DFT results

ordered Mg0.5Zn0.5O [P4/mmm, #123], uniaxially strained by +2% along [100]; DFT-LDA; cell volume per atom 9 Å3/atom
NaThCuS3 [Cmcm]; r2SCAN meta-GGA; cell volume per atom 23 Å3/atom
MoO6Pb2Ti [Fm-3m, #225]; DFT (PBE); cell volume per atom 13 Å3/atom
PbS2Sb2Te2 [R3m, #160]; DFT-LDA; cell volume per atom 27 Å3/atom
ordered W0.5Mo0.5N [P3m1, #156], biaxial ε∥ = -3%, (0001) plane; PET-OMat-S (machine-learned potential); cell volume per atom 10 Å3/atom
C2SiTi [P6_3mc, #186]; DFT (PBEsol); cell volume per atom 12 Å3/atom
C5HfNb4 [R-3m, #166], biaxial ε∥ = +2.4%, (0001) plane; r2SCAN+rVV10; cell volume per atom 12 Å3/atom
N2O3Zr3 [Cmc2_1, #36], biaxial ε∥ = -1.5%, (001) plane; DFT (PBE); cell volume per atom 14 Å3/atom
Ag3BO3 [R32, #155]; DFT (PBEsol); cell volume per atom 13 Å3/atom [measured: volume = 13.59 Å³/atom (diffraction)]
AsCr [P6_3/mmc, #194]; DFT (PBE); cell volume per atom 16 Å3/atom [measured: AsCr (Pnma): volume = 15.57 Å³/atom (diffraction)]
LiCuS [F-43m], at 4 GPa; PBEsol+U; cell volume per atom 13 Å3/atom
HfSnSi2O8 [I-4m2], -1.5% biaxial strain in the (001) plane; MACE-MPA-0 (machine-learned potential); cell volume per atom 11 Å3/atom